Crystal, Symmetry, System, experimental value, Functional, Remark, Result
GaP4Sb3, No. 156, lattice parameters set to In3GaP4 values, -, WC, -, density of states within about 0.2 eV of the Fermi level 0.374 states/eV per atom
Te, No. 152, +1% uniaxial deformation along [0001], unstrained Te (P3121): volume = 34.00 Å³/atom (diffraction), r2SCAN meta-GGA, -, volume 36.3 Å³ per atom
SrCaAu2Zn, Imm2, +2% uniaxial strain along [001], -, PET-MAD-S 1.6 (machine-learned potential), -, volume 24.8 Å³ per atom
Fe2Ga2S5, No. 164, +1.2% uniaxial deformation along [11-20], -, rVV10, not the ground state, volume 19.4 Å³ per atom
ClInO, No. 59, -, -, r2SCAN+rVV10, -, calculated smallest direct gap 3.317 eV
AlN3Sc2, No. 164, under biaxial strain of -1% in the (0001) plane, -, SCAN, -, volume 10.2 Å³ per atom
Ba3Cu4Sb4Sr, No. 12, -, -, HSE06 hybrid DFT, -, volume 28.7 Å³ per atom
HgMgTe2, No. 31, -, -, r2SCAN meta-GGA, -, density 5.753 g/cm³; mean distance to the nearest neighbour 2.811 Å; lattice constant a 4.625 Å; lattice constant b 7.924 Å; lattice constant c 7.562 Å; mean distance from the Hg site to its 4 nearest neighbours 2.847 Å
Cu2InNi, No. 123, -, -, HSE06 hybrid DFT, -, density of states within about 0.2 eV of the Fermi level 0.314 states/eV per atom; mean Fermi velocity 8.709 10⁵ m/s; shear modulus (Hill average) 45.98 GPa; Young's modulus (Hill average) 123.0 GPa; elastic constant C11 164.2 GPa; elastic constant C12 129.1 GPa
NbSn2PtTe8, P2/m, -, -, DFT-LDA, doubtful: it relaxed to a cell whose proportions differ from the given one's by over 8%, formation energy -0.20 eV per atom
Al3InP2Sb2, No. 35, -, -, PBE0, -, elastic Debye temperature 339.7 K
Br4In2Se, No. 139, -, -, HSE06 hybrid DFT, -, calculated band gap 1.97 eV